LaGa3Te6 (space group I4/mcm) | r2SCAN+rVV10 | E_f: -0.70 eV/atom
MgAl2SnN4 (space group P-42_1c) | HSE06 | calculated minimum direct band gap: 3.06 eV
Zr2VAl3 (10-11) surface (space group R-3m) | PBEsol | γ_surf: 1.97 J m-2
Cu3Ti3O8 (space group P4_332) | r²SCAN | volume per atom: 10.7 Å^3/atom
MnPd3 (space group P6_3/mmc) | r²SCAN | volume per atom: 15.0 Å^3/atom; vs experimental value: MnPd3 (I4/mmm): volume 14.83 Å³/atom (diffraction)
ordered Hg0.25Zn0.75O (120) surface (space group Pmn2_1) | r²SCAN | γ_surf: 0.87 J m-2
KSc9Zr4O2 (space group P-6m2) | r²SCAN | bulk modulus K: 73 GPa
TaOsAlGe (space group P4/nmm) | r²SCAN | rigidity modulus: 125 GPa | Young's modulus: 313 GPa
NiCu2Zn (space group P4/mmm) | r²SCAN | E_f: -0.12 eV/atom
Mn2NiAl (space group F-43m) | r²SCAN | net magnetization: 0.15 μB/atom
Zr3FeAl5 (space group P-3m1) | r²SCAN | volume per atom: 17.2 Å^3/atom
Hg(HF)2(OH)F (100) surface (space group P2_1/m) | r2SCAN+rVV10 | VBM depth below vacuum (semi-local functional): 8.78 eV | semi-local DFT electron affinity (EA): 5.56 eV
ZrWC2 (space group R-3m) | r²SCAN | volume per atom: 11.5 Å^3/atom
La3CSb (space group Pnma) | r²SCAN | E_f: -0.76 eV/atom
Tl3In2AlCl18 (space group P2_12_12) | r²SCAN | E_f: -1.17 eV/atom
ZrVSi (space group I4/mmm) | r²SCAN | maximum local magnetic moment: 0.86 Bohr magnetons | magnetization: 0.00 T | absolute value of the spin polarization at EF: 0.00 % | energy change from FM to the most stable non-FM ordering: -11.4 meV per magnetic atom